Computed values

ordered Mg0.5Zn0.5O (Cm, monoclinic), uniaxial strain ∥ [010]: +2.4%; rigid-ion Morse (force field); atomic volume: 11.9 A^3/atom
MoFeCu2 (Pmmm); EAM (force field) (remark: doubtful: it relaxed to a cell whose proportions differ from the given one's by over 8%); atomic volume: 13.3 A^3/atom
wurtzite gallium mononitride, +3% (11-20) biaxial strain; Tersoff (force field); atomic volume: 11.8 A^3/atom [lab value: unstrained GaN (P63mc): volume = 11.52 Å³/atom (diffraction)]
Pb1 Si7 (Pm, monoclinic); GFN1-xTB (tight binding); atomic volume: 24.1 A^3/atom
Mo3 Ta2 W2 (C2/m, monoclinic), -0.8% (001) biaxial strain; DFT-PBEsol; atomic volume: 15.9 A^3/atom
Ir1 Mo1 (R-3m, rhombohedral), +3% (0001) biaxial strain; DFT-r2SCAN; atomic volume: 15.5 A^3/atom [lab value: unstrained Ir1 Mo1 (Pmma): volume = 14.64 Å³/atom (diffraction)]
cobalt pentlandite (Co9S8), +1.5% (001) biaxial strain; MACE-MPA-0 (machine-learned potential); atomic volume: 14.1 A^3/atom [lab value: unstrained Co9S8 (Fm-3m): volume = 14.39 Å³/atom (diffraction)]
GeSiO4 (C2); rigid-ion Morse (force field) (remark: doubtful); atomic volume: 19.1 A^3/atom
niobium monophosphide (I41md, tetragonal); DFT-PBEsol; atomic volume: 15.5 A^3/atom
Ge2 S5 Se5 Sn3 (P3m1, trigonal); rev-vdW-DF2; atomic volume: 23.2 A^3/atom
Mo2 N3 Nb1 (P-6m2, hexagonal); DFT-r2SCAN; atomic volume: 10.3 A^3/atom
rutile TiO2 (P42/mnm), -1.6% uniaxial strain along [001]; DFT-PBE; atomic volume: 10.6 A^3/atom [lab value: unstrained TiO2 (P42/mnm): volume = 10.41 Å³/atom (diffraction)]
strontium boride (Pm-3m, cubic); DFT-r2SCAN; atomic volume: 10.5 A^3/atom
La3InC (Pm-3m); DFT-PBE; atomic volume: 28.8 A^3/atom
Au1 Cu1 (Amm2, orthorhombic); MACE-MPA-0 (machine-learned potential); atomic volume: 16.1 A^3/atom [lab value: Au1 Cu1 (P4/mmm): volume = 14.39 Å³/atom (diffraction)]
LiAg2FeF6 (P21/c); PBE+U; atomic volume: 12.6 A^3/atom